Y5Pb3 [P63/mcm] | r²SCAN+D4 | enthalpy of formation -0.7 eV atom⁻¹; vs measured: formation enthalpy = -518.4 kJ/mol, or -0.6716 eV/atom (high-temperature direct synthesis calorimetry)
1T-tin diselenide [No. 164] | HSE06 | mean atomic volume 30 Å³ per atom; vs measured: volume = 25.73 Å³/atom (diffraction)
CsErZnSe3 (cesium erbium zinc selenide) [No. 63] | vdW-DF3-opt2 | enthalpy of formation -1.4 eV atom⁻¹
Ca3Al2Si3O12 [Ia-3d] | SCAN | cell parameter a 11.817 angstrom; vs measured: a = 11.849 Å (273 K, diffraction)